Simulation summary

MgCo6Ga6 (P6/mmm) / PBE (remark: doubtful: it includes the strain energy of another functional's geometry) / formation energy: -0.18 eV per atom
CdMgSeTe (P4/mmm) / PBE / volume: 25.4 Å³ per atom
hexagonal GaInS2 (P6_3mc, no. 186) / vdW-DF-cx / volume: 23.7 Å³ per atom
Heusler SnMnNi2 / BLYP / density of states within about 0.2 eV of the Fermi level: 0.652 states/eV per atom / mean Fermi velocity: 4.389 10⁵ m/s / spin polarisation near the Fermi level: -29.60 % / largest spin moment on one atom: 3.549 μB
WO3 (Pm-3m), -3% uniaxial strain along [111] / PBE / energy relative to the unstrained cell: 7.404 meV/atom / uniaxial stress, positive in tension: -5.527 GPa
monoclinic PtNi2Co (P2/m, no. 10) / optB88-vdW (remark: doubtful: it includes the strain energy of another functional's geometry) / formation energy: -0.01 eV per atom
Mg6Zn2GaN (P4/mmm) / r²SCAN (remark: without LO-TO splitting) / highest zone-center phonon frequency: 658 cm⁻¹
wurtzite GaP (P63mc), -2.4% uniaxial strain along [0001] / PBEsol+SOC / calculated smallest direct gap: 1.071 eV [measured: GaP (P63mc): band gap = 2.19 eV (nanostructure, film, 10 K, photoluminescence excitation)]